When BaSeO3 (P21/m) is calculated with HISS, the computed VBM–CBM gap is 5.92 eV.

When B1 InAs is calculated with HISS, the volume per atom is 22.5 Å³ per atom. As measured, InAs (F-43m) has a volume of 27.79 Å³/atom (diffraction).

We ran r2SCAN meta-GGA on Hf4RhZn (P4/mmm) and found that its volume per atom is 19.1 Å³ per atom.

We ran DFT (PBEsol) on GaCo3Sc2 (R-3m) (P = 5 GPa) (remark: without LO-TO splitting) and found that its highest-frequency Γ mode without LO–TO splitting is 373 cm^-1.

We ran DFT (PBEsol) on AlZnAsO (Pca21) and found that its transverse elastic wave velocity in the polycrystal is 2.705 km s⁻¹ and its θ_D from elastic constants is 356.2 K.

We ran r2SCAN meta-GGA on ordered Ba0.8Sr0.2Te (R-3m) (uniaxial strain ∥ [0001]: +2.4%) and found that its lowest zone-centre optic mode frequency (negative when imaginary) is 34.11 cm^-1.

When RhReZr2 (P4/mmm) is calculated with DFT (PBEsol), the compression modulus is 196 GPa.

When Hf4AgCu (P4/mmm) is calculated with DFT (PBEsol) (remark: without LO-TO splitting), the highest-frequency Γ mode without LO–TO splitting is 161 cm^-1.

We ran HSE06 hybrid DFT on Hg2Mg3Se3Te2 (Cm) and found that its volume per atom is 30.0 Å³ per atom.

We ran rev-vdW-DF2 on HfTeH2 (R3m) and found that its ΔE_f is -0.51 eV per atom.

When Ga2Fe2YC (P4/mmm) (-3% isotropic strain within the (001) plane) is calculated with DFT-LDA, the near-Fermi-level density of states (DOS, window half-width ≈ 0.2 eV) is 0.568 states/eV per atom, the strain energy is 34.63 meV/atom and the mean biaxial stress (tension positive) is -15.09 GPa.

When TeS2 (R-3m) (-3% (0001) biaxial strain, out-of-plane dimension fixed) is calculated with r²SCAN+D3(BJ), the strain energy is 18.87 meV/atom and the mean biaxial stress (tension positive) is -4.338 GPa.